Task: estimate the PBEsol result for OsSrK2O6 (Fm-3m).
Answer: a-axis lattice constant 8.556 Å, crystallographic density D_x 4.793 g/cc and mean NN distance 2.151 Å

Q: What does r²SCAN give for Al3PAsSb (C222) (-1% uniaxial strain along [010])?
A: The lowest Γ-point phonon frequency excluding acoustic modes (imaginary reported as negative) is 81.06 cm^-1, the mean κ_lat (T = 300 K) is 30.86 W/(m·K) and the κ_l,avg (300 K, no isotope scattering) is 31.39 W/(m·K).

Q: What does optPBE-vdW give for MgTaIrZn (F-43m)?
A: The formation energy is -0.35 eV/atom.

Task: estimate the PBEsol result for Al4CuPt2 (P4/mmm).
Answer: average volume per atom 15.1 Å3/atom

Task: estimate the rSCAN result for InCoPtSc (F-43m) (remark: doubtful: it includes the strain energy of another functional's geometry).
Answer: formation energy -0.69 eV/atom

Q: What does mBJ give for ZnBeSi2P4 (I-4)?
A: The hole conductivity effective mass (directional harmonic mean) is 0.365 m0.

Task: estimate the SG4 result for NiAs-type SnPt (P6_3/mmc) (-0.75% (0001) biaxial strain).
Answer: lowest Γ-point phonon frequency excluding acoustic modes (imaginary reported as negative) 83.90 cm^-1

Q: What does MACE-MPA-0 (machine-learned potential) give for AlCuPt2Co2 (P4mm)?
A: The average volume per atom is 13.1 Å3/atom.

Q: What does LDA give for Rh2CdMg3 (Cmmm)?
A: The average volume per atom is 15.6 Å3/atom.

Q: What does PBEsol give for Co2Sc3Mg (P4/mmm)?
A: The crystallographic density D_x is 4.394 g/cc, the mean NN distance is 2.722 Å, the a-axis lattice constant is 3.108 Å, the lattice parameter c is 10.84 Å and the average of the 8 shortest interatomic distances from the Co site is 2.670 Å.

Q: What does r2SCAN+SOC give for Sn2VNb5 (P-4m2)?
A: The average volume per atom is 18.1 Å3/atom.

Task: estimate the GAM result for CsO (Cmce) (+0.75% uniaxial strain along [010]) (remark: without LO-TO splitting).
Answer: ω_max(Γ) 756 cm^-1
When unstrained CsO (Immm) is measured, the highest zone-centre phonon is 742.5 cm⁻¹ (powder, Raman).

Q: What does PBEsol give for Y4Te3S4 (C2/m) (+3.6% shear strain between [100] and [010])?
A: The lowest Γ-point phonon frequency excluding acoustic modes (imaginary reported as negative) is -32.63 cm^-1, the direction-averaged optical dielectric constant is 9.177 and the directionally averaged long-wavelength refractive index is 3.029.

Q: What does HSE06 give for HgPb6S6Se (R3m)?
A: The crystallographic density D_x is 5.928 g/cc, the mean NN distance is 2.722 Å, the a-axis lattice constant is 4.151 Å, the lattice parameter c is 96.60 Å and the average of the 4 shortest interatomic distances from the Pb site is 2.920 Å.

Q: What does WC give for InZnCoZr (F-43m)?
A: The computed energy band gap is 0.00 eV.

Q: What does SevenNet-l3i5 (machine-learned potential) give for Nb2Mo (P4/mmm)?
A: The Γ-point frequency of the computational cell's topmost phonon branch is 205.5 cm^-1.

Task: estimate the PBEsol result for ordered Mg0.75Cd0.25Ge2 (R-3m).
Answer: N(E) within ~0.4 eV of E_F 0.267 states/eV per atom

Task: estimate the PBEsol result for SnTlScBr6 (P312) (uniaxial strain ∥ [1-100]: -0.75%).
Answer: total energy per atom referenced to zero strain 0.065 meV atom⁻¹ and uniaxial stress σ (positive in tension) -0.080 GPa

Task: estimate the HSE03 result for Ni2PdMn (C2/m) (remark: doubtful: it relaxed to a cell whose proportions differ from the given one's by over 8%).
Answer: N(E) within ~0.4 eV of E_F 0.352 states/eV per atom, spin polarization around the Fermi energy -32.17 % and largest on-site spin moment 4.255 Bohr magnetons

Q: What does Stillinger-Weber (force field) give for zinc-blende ZnS (+6.75% shear, axes [110] and [001])?
A: The total energy per atom referenced to zero strain is 7.853 meV atom⁻¹ and the shear stress σ_s is 2.141 GPa.

Task: estimate the SOGGA result for Ti2AuC (R-3m).
Answer: average volume per atom 13.4 Å3/atom

Task: estimate the AM05 result for cubic caesium silver antimony bromide.
Answer: computed energy band gap 0.81 eV
Experimentally, it has a band gap of 1.64 eV (double perovskite, indirect).

Q: What does HSE06 give for InAl2As2Bi (P3m1)?
A: The computed smallest valence-to-conduction band gap at the same k-point is 0.230 eV.

Task: estimate the HSE06 result for CaLaIrCu (Amm2) (remark: without LO-TO splitting).
Answer: ω_max(Γ) 184 cm^-1

Task: estimate the HISS+SOC result for Ga5P4Sb (R3m) (at 3 GPa).
Answer: computed smallest valence-to-conduction band gap at the same k-point 0.762 eV

Q: What does r²SCAN give for TiP (Fm-3m) (on the lattice of AlP)?
A: The N(E) within ~0.2 eV of E_F is 0.683 states/eV per atom and the avg. Fermi velocity v_F is 5.104 10⁵ m/s.

Task: estimate the HSE06+BSE result for alpha-rubidium azide (I4/mcm).
Answer: E_b^exc of the direct-exciton ground state 3.064 eV and energy of the first bright exciton 4.849 eV

Q: What does LDA give for VLi3Te4 (P-43m)?
A: The average volume per atom is 31.1 Å3/atom.

Task: estimate the r2SCAN-L result for rutile SnO2 (P42/mnm).
Answer: average volume per atom 12.3 Å3/atom
In the lab, it shows a volume of 11.92 Å³/atom (diffraction).

Q: What does MACE-MPA-0 (machine-learned potential) give for ordered Zn0.5Hg0.5Se (Cm) (uniaxial strain ∥ [001]: +1%)?
A: The average volume per atom is 27.2 Å3/atom.

Task: estimate the HSE06 result for tantalum(II) oxide (TaO) (R-3m) (at 8 GPa).
Answer: lowest Γ-point phonon frequency excluding acoustic modes (imaginary reported as negative) 228.4 cm^-1

Q: What does r2SCAN+D3(BJ) give for Sr2SI2 (R-3m)?
A: The hole conductivity effective mass (directional harmonic mean) is 0.710 m0.